UNiGa5 (P4/mmm): calculated and measured properties

Band gap. Calculations give 0.00 eV with r2SCAN. Measurements give 0 eV (a metal, no gap).

Volume. Calculations give 17.27 Å³/atom with r2SCAN. Experiment gives 17.32 Å³/atom (diffraction).